Calculated properties

We ran DFT-r2SCAN on HfZr3Se8 (space group C2/m) (+2.4% uniaxial strain along [100], other dimensions held) and found that its strain energy per atom is 3.033 meV/atom and its σ (uniaxial, tension positive) is 1.563 GPa.
When CdHgCa2S4 (space group P3m1) is calculated with MACE-MPA-0 (machine-learned potential), the average volume per atom is 29.2 Å3/atom.
We ran DFT (LDA) on Al2SbAs (space group P-4m2) (remark: without LO-TO splitting) and found that its highest Γ-point phonon frequency is 362 cm^-1.
We ran PBE+D3 on SrHg (space group Pm-3m) and found that its density of states within about 0.2 eV of the Fermi energy is 0.662 states/eV per atom and its ⟨vF⟩ is 6.186 10⁵ m/s.
We ran DFT-PBE on iron(II) oxide (space group Fm-3m) ((001) plane strained biaxially by +1%, remaining dimensions unchanged) and found that its net magnetic moment μ is 2.00 μB/atom.
When AuSbO2 (space group R-3m) is calculated with DFT-PBEsol, the average volume per atom is 17.2 Å3/atom.
When PbZnSSe (space group R3m) is calculated with DFT-PBE, the average volume per atom is 29.7 Å3/atom.
We ran PBEsol+D3(BJ) on anatase titanium dioxide (space group I4_1/amd) (ε_biax = -2% in the (001) plane) and found that its average volume per atom is 11.1 Å3/atom. As measured, unstrained TiO2 (I41/amd) has a volume of 11.36 Å³/atom (diffraction).